DFT results

BiAsTeSe2 [R3m] was studied in HSE06 (remark: without spin-orbit coupling), where its calculated energy band gap equals 0.5 eV.
LiSc2O [R-3m] was studied in HSE06, where its calculated energy band gap equals 0.0 eV.
Within an optimally tuned hybrid with spin-orbit coupling, La17Bi6ScO36 [P1] is found to have a calculated energy band gap of 4.1 eV.
Within HSE06, HfMo31S64 [P-6m2] is found to have a calculated energy band gap of 0.2 eV.
AgAl5S8 [F-43m] was studied in DD-r²SCANH with spin-orbit coupling, where its calculated energy band gap equals 2.9 eV.
Within HSE06, tetragonal SiS2 [I-42d] is found to have a calculated energy band gap of 4.3 eV.
When MoSe2 (P63/mmc) is measured, the band gap is 1.1 eV (n-type). Within vdW-DF3-opt2, 2H-MoSe2 [P63/mmc] is found to have a calculated energy band gap of 0.8 eV.
Ba2HoNbO6 [Fm-3m] was studied in r2SCAN (remark: 4f levels left out), where its calculated energy band gap equals 3.5 eV.
Within HSE06, LiGdP4O12 [C2/c] is found to have a calculated energy band gap of 8.1 eV.
Bi2Ge3O9 [P63/m] was studied in r2SCAN, where its calculated energy band gap equals 3.7 eV.
In experiments on AgAlSe2 (I-42d), the band gap is 2.55 eV (chalcopyrite). chalcopyrite AgAlSe2 was studied in HSE06, where its calculated energy band gap equals 2.4 eV.
Eu2VO4 [I4/mmm] was studied in r2SCAN, where its calculated energy band gap equals 0.0 eV.
Within r²SCANh, ZnAlSbTe [R3m] is found to have a calculated energy band gap of 2.1 eV.
Measurements on YGe2 (phase not stated) find a band gap of 0 eV (a metal, no gap). YGe2 [Cmcm] was studied in r2SCAN, where its calculated energy band gap equals 0.0 eV.
In experiments on Ge2SeS (alloy, Pnma), the band gap is 1.28 eV (optical absorption). Within r2SCAN, Ge2SeS [P21/m] is found to have a calculated energy band gap of 1.2 eV.
Within DD-RSH-CAM with spin-orbit coupling, Mg2HgSe3 [Cc] is found to have a calculated energy band gap of 2.7 eV.
Within HSE06, SrCa3O4 [Pm-3m] is found to have a calculated energy band gap of 5.0 eV.
KAuTe [P63/mmc] was studied in r2SCAN, where its calculated energy band gap equals 0.0 eV.
Within HSE06, Cd3SeS2 [Fdd2] is found to have a calculated energy band gap of 1.9 eV.
Within HSE06, TaTe3 [Cmcm] is found to have a calculated energy band gap of 0.0 eV.
BaSrHfSnO6 [F-43m] was studied in HSE06, where its calculated energy band gap equals 5.9 eV.
BaAu2SnS4 [C2221] was studied in r²SCAN+rVV10, where its calculated energy band gap equals 1.0 eV.
Within HSE06, SrAl2SiO3N2 [P212121] is found to have a calculated energy band gap of 5.3 eV.
Within HSE06, Cs2TeO2F4 [C2/m] is found to have a calculated energy band gap of 5.2 eV.